crystal & symmetry & case & functional & remark & result & observed \\
\hline
ordered Cd$_{0.25}$Mg$_{0.5}$Zn$_{0.25}$S$_{0.5}$Se$_{0.5}$ & Cmm2, No. 35 & - & DFT (PBEsol) & - & longitudinal wave speed c$_L$ in a polycrystal 4.611 km s⁻¹; speed of sound (shear waves, polycrystal) 2.199 km s⁻¹; Θ$_D$ (elastic) 255.8 K & - \\
wurtzite cadmium selenide & P6$_3$mc, No. 186 & (10$\bar{1}$0)-oriented surface, 15.2 Å film & MS2 & - & electron affinity χ 4.5 eV & CdSe (wurtzite, P63mc): electron affinity = 4.95 eV (300 K) \\
ordered Hf$_{0.5}$Ti$_{0.5}$O$_2$ & P2/c, No. 13 & - & PET-MAD-S 1.6 (machine-learned potential) & - & atomic volume 13 A^3/atom & - \\
Mg$_3$Zn$_2$CdO$_6$ & P31m, No. 157 & (10$\bar{1}$0)-oriented surface, 5.0 Å film & HSEsol & - & IP 6.9 eV & - \\
AlNbO4 & Pbcn & (010) surface, 16.9 Å film & r2SCAN+D3(BJ) & - & calculated smallest direct gap 3.144 eV & - \\
aluminum monoxycarbide & P$\bar{6}$m2, No. 187 & (11$\bar{2}$0)-oriented surface, 10.4 Å film & DFT (PBE) & - & electron affinity χ 2.9 eV & - \\
lead iodide & P6$_3$mc, No. 186 & sheet, 1 layer & RPBE+D3 & - & calculated bandgap 2.8 eV & bulk PbI2 (4-layer polytype, P63mc): band gap = 2.56 eV (4.2 K) \\
MgSnO$_2$ & P2$_1$/m, No. 11 & (010)-oriented surface, 3.5 Å film & DFT-LDA & doubtful: it includes the strain energy of another functional's geometry & specific surface energy 0.9 J/m² & - \\